Calculated properties

crystal  space group  case  theory  remark  volume [Å³ per atom]  measured
C14 Nb2Ni3Si  -  -  PBE  -  13.1  -
ordered Mg0.25Zn0.75S  P3m1, No. 156  (0001) in-plane biaxial strain of -0.75%  r2SCAN+D3(BJ)  -  19.8  -
lithium germanide Li3Ge  Fm-3m, No. 225  -  PBEsol  doubtful  14.6  -
CuInO2  P4mm  at 8 GPa  PBE  -  11.6  CuInO2 (R-3m) at ambient pressure: volume 13.60 Å³/atom (diffraction)
Pb2CGe  P3m1, No. 156  -  MACE-MPA-0 (machine-learned potential)  -  25.0  -
LaY2ScO6  P3m1  -  PBEsol  -  13.3  -
manganese copper boride MnCuB8  C2/m, No. 12  at a pressure of 3 GPa  PET-OMat-S (machine-learned potential)  -  7.7  -
LuNbO2Se2  P-4m2, No. 115  at a pressure of 2 GPa  LDA  -  17.8  -